DFT results

Crystal & Symmetry & Method & Result & lab value \\
\hline
sodium aluminium sulfate & P-3, no. 147 & DFT-r2SCAN & theoretical minimum direct band gap 6.94 eV & - \\
MgBeSbN3 & P21 & DFT-HSE06 & theoretical minimum direct band gap 2.97 eV & - \\
BaGaO$_{4}$B & P3, no. 143 & PBE0 & theoretical minimum direct band gap 6.31 eV; ρ$_{calc}$ 4.58 g cm⁻³ & - \\
CuBe2BS4 & Pmc21 & DFT-HSE06 & theoretical minimum direct band gap 3.75 eV & - \\
SbBO$_{3}$ & Pc, no. 7 & DFT-HSE06 & theoretical minimum direct band gap 5.02 eV & - \\
CdLi$_{2}$F$_{4}$ & C2/m, no. 12 & DFT-HSE06 & theoretical minimum direct band gap 6.61 eV & - \\
molybdic oxide & I23, no. 197 & DFT-HSE06 & theoretical minimum direct band gap 2.88 eV & MoO3 (orthorhombic alpha-MoO3, Pnma): smallest direct gap = 3.2 eV (nanostructure, diffuse reflectance spectroscopy) \\
Ba2SiSe3F2 & Pnma & DFT-HSE06 & theoretical minimum direct band gap 3.70 eV & - \\
In$_{3}$Ta$_{3}$O$_{12}$B$_{2}$ & P-62m, no. 189 & DFT-HSE06 & theoretical minimum direct band gap 2.44 eV & - \\
BaAgP & P63/mmc & DFT-HSE06 & theoretical minimum direct band gap 1.19 eV & - \\
double perovskite CaSr$_{2}$TeO$_{6}$ & - & DFT-HSE06 & theoretical minimum direct band gap 5.48 eV & - \\
InRbBr$_{2}$ & Amm2, no. 38 & DFT-HSE06 & theoretical minimum direct band gap 2.59 eV & - \\
HgK$_{2}$F$_{2}$ & I4/mmm, no. 139 & DFT-HSE06 & theoretical minimum direct band gap 3.06 eV & - \\
cesium ditungstate & R-3m, no. 166 & DFT-HSE06 & theoretical minimum direct band gap 6.02 eV & - \\
Si2N2IBr & Pc & DFT-HSE06 & theoretical minimum direct band gap 4.53 eV & - \\
caesium dichlorobromide & R-3m, no. 166 & DFT-HSE06 & theoretical minimum direct band gap 3.88 eV & - \\
tetragonal potassium beryllium chromium fluoride (K$_2$BeCrF$_6$) & No. 139 & r2SCAN+U & theoretical minimum direct band gap 2.76 eV & - \\
cesium hexafluorotantalate(V) & R-3, no. 148 & DFT-HSE06 & theoretical minimum direct band gap 8.73 eV & - \\
(NH4)3Si4H8Cl3 & P2 & DFT-HSE06 & theoretical minimum direct band gap 3.73 eV & - \\
VAl$_{3}$O$_{7}$ & R3, no. 146 & DFT-r2SCAN & theoretical minimum direct band gap 3.34 eV & - \\
SnLaO$_{2}$Cl & I4mm, no. 107 & DFT-r2SCAN & theoretical minimum direct band gap 3.31 eV & - \\
Al$_{2}$MgSb$_{2}$Se$_{4}$ & P-3m1, no. 164 & DFT-HSE06 & theoretical minimum direct band gap 0.95 eV & - \\
WB$_{2}$Se$_{3}$S & P3m1, no. 156 & DFT-HSE06 & theoretical minimum direct band gap 2.46 eV & - \\
eitelite Na$_{2}$MgC$_{2}$O$_{6}$ & - & DFT-HSE06 & theoretical minimum direct band gap 6.68 eV & - \\
MgCs$_{2}$H$_{4}$ & Pnma, no. 62 & DFT-HSE06 & theoretical minimum direct band gap 4.88 eV & - \\
famatinite Cu$_{3}$SbS$_{4}$ & I-42m, no. 121 & DFT-HSE06 & theoretical minimum direct band gap 0.42 eV; theoretical E$_{g}$^SOC 0.41 eV & optical gap = 0.9 eV (roughly, at room temperature, by diffuse reflectance, on a polycrystal), band gap = 0.74 eV (famatinite, 298 K) \\
Mn$_{5}$CaAs$_{4}$ & C2/m, no. 12 & DFT-HSE06 & theoretical minimum direct band gap 0.76 eV & - \\
Li2ZrTeO6 & R3 & DFT-HSE06 & theoretical minimum direct band gap 5.21 eV; theoretical E$_{g}$^SOC 4.87 eV & band gap = 4.06 eV \\
BaSrTiSnO6 & F-43m & DFT-HSE06 & theoretical minimum direct band gap 4.83 eV & - \\
Sn$_{4}$Hg$_{6}$K$_{3}$F$_{23}$ & C2/m, no. 12 & DFT-HSE06 & theoretical minimum direct band gap 3.61 eV & - \\
Zn$_{2}$BaN$_{2}$ & I4/mcm, no. 140 & DFT-HSE06 & theoretical minimum direct band gap 1.66 eV; ρ$_{calc}$ 5.63 g cm⁻³; decomposition energy (negative if stable) 156 meV atom⁻¹ & - \\
GaCsO$_{2}$ & Pbca, no. 61 & DFT-r2SCAN & theoretical minimum direct band gap 3.96 eV & - \\